crystal  symmetry  case  theory  remark  atomic volume [A^3/atom]  experiment
hexagonal Hf$_6$FeSe$_2$  P$\bar{6}$2m, No. 189  -  SCAN+rVV10  -  18.1  -
trigonal Bi$_2$O$_3$  P$\bar{3}$m1, No. 164  -  BLYP  -  16.7  Bi2O3 (P-421c): volume 16.88 Å³/atom (diffraction)
W3Pb  Pm-3n  -  DFT (PBEsol)  -  17.0  -
monoclinic BaSrCaMgCd$_2$Sb$_2$As$_2$  Cm, No. 8  1/1 superlattice  MACE-MPA-0 (machine-learned potential)  -  29.2  -
YLu  P-6m2  1 + 1 superlattice  DFT (r2SCAN)  -  31.3  -
trigonal TiCrMo$_2$C$_2$N$_2$  P$\bar{3}$m1, No. 164  2/2 superlattice  PET-OMat-S (machine-learned potential)  -  9.7  -
hexagonal Pd$_2$Te  P6$_3$/mmc, No. 194  -  r²SCAN+rVV10  -  19.2  -
orthorhombic Y$_2$Si$_3$Ge$_3$  Amm2, No. 38  1/1 superlattice  DFT (r2SCAN)  -  19.9  -
tetragonal Al$_2$SSe$_2$  I4$_1$md, No. 109  -  DFT (PBEsol)  -  26.8  -
tetragonal VFePt$_2$  P4/mmm, No. 123  -  DFT (PBEsol)  doubtful  13.5  -
tetragonal TlAgSe  P4/nmm, No. 129  -  rev-vdW-DF2  -  25.3  TlAgSe (Pnma): volume 25.11 Å³/atom (diffraction)
tetragonal Ba$_2$ScBiN$_6$  P4/mmm, No. 123  1/1 superlattice  PET-MAD-S 1.6 (machine-learned potential)  -  16.0  -
orthorhombic CoSi  Pnma, No. 62  -  DFT (PBEsol)  -  11.3  -
Pt2B  Pnnm  -  MACE-MPA-0 (machine-learned potential)  -  13.4  -
SrPbBr  R-3m  -  DFT (r2SCAN)  doubtful: it relaxed to a cell whose proportions differ from the given one's by over 8%  35.7  -
rhombohedral ZnInAsSe  R3m, No. 160  -  hybrid DFT (HSE06)  -  26.0  -